| crystal | space group | system | method | remark | result | expt. |
|---|---|---|---|---|---|---|
| CO2 | P42/mnm | - | PBEsol+D3(BJ)-ATM | - | cell volume per atom 15.0 Å³/atom | CO2 (Pa-3): volume = 14.82 Å³/atom (150 K, diffraction) |
| antifluorite K2ReCl6 | Fm-3m | -1.5% uniaxial strain along [001] | evGW@r2SCAN | not the ground state | calculated E_gap 4.73 eV | - |
| MnSn2TaO8 | Immm | - | DFT-PBEsol | - | electronic DOS in a window of about ±0.4 eV centered on the Fermi energy 0.139 states/eV per atom; degree of spin polarisation around E_F 90.29 %; Hill-averaged shear modulus G_H 64.57 GPa; Young's modulus (Voigt–Reuss–Hill average) 173.8 GPa; highest Gamma-point phonon wavenumber of the calculated cell 773.6 cm^-1; highest spin magnetic moment among all atomic sites 3.343 Bohr magnetons | - |
| GeSiO4 | P1 | - | PBE0@PBE | - | calculated E_gap 7.25 eV | - |
| Co2Ni2Cu3 | Imm2 | - | MACE-MPA-0 (machine-learned potential) | without LO-TO splitting | highest optical phonon frequency at Γ 248 cm^-1 | - |
| AgCu7 | Fm-3m | - | MACE-MPA-0 (machine-learned potential) | - | cell volume per atom 12.9 Å³/atom | - |
| In3TeSeS2 | P-1 | P-1 order with 80% unlike pairs | DFT-PBEsol | - | cell volume per atom 24.5 Å³/atom | - |
| Mn4FeRu3Ni4Ga4 | P-43m | - | DFT-r2SCAN | - | magnetization M 1.03 μB/atom | - |
| α-CF4 | C2/c | at 0.5 GPa | HSE06+D3 | - | theoretical density 2.321 g/cm³; average distance from each atom to its closest neighbor 1.325 angstrom; minimum first-shell coordination distance d_min of F 1.325 angstrom; longest F–X distance (X = first-shell neighbor) 1.325 angstrom | - |
| Y4AlSiNO8 | P21/c | - | BLYP | doubtful: it includes the strain energy of another functional's geometry | formation energy -3.49 eV/atom | - |
| Na2ScInCl6 | R3 | +0.75% uniaxial strain along [1-100] | DFT-PBEsol | doubtful | electron band mass 4.95 m0 | - |
| InTe2 | P-3m1 | -1% biaxial strain in the (10-10) plane | EV93 | - | electronic DOS in a window of about ±0.2 eV centered on the Fermi energy 0.579 states/eV per atom; Fermi velocity averaged over the Fermi surface 7.100 10⁵ m/s | - |
| PtPdV6Si4 | Pm | - | DFT-r2SCAN | - | a 5.252 angstrom; unit-cell parameter b 4.036 angstrom; c-axis lattice parameter 7.600 angstrom; theoretical density 7.443 g/cm³; average distance from each atom to its closest neighbor 2.466 angstrom; angle between the a and c axes of the conventional cell 94.84 degrees | - |
| Si2S3Se | P-1 | P-1 order with 50% unlike pairs | PET-OMat-S (machine-learned potential) | doubtful: it includes the strain energy of another functional's geometry | formation energy -0.61 eV/atom | - |
| MgBe3Po4 | P-43m | - | PET-MAD-S 1.6+D3(BJ) (machine-learned potential) | - | cell volume per atom 27.3 Å³/atom | - |
| Ni5LiP | P4/mmm | - | DFT-PBEsol | - | cell volume per atom 10.9 Å³/atom | - |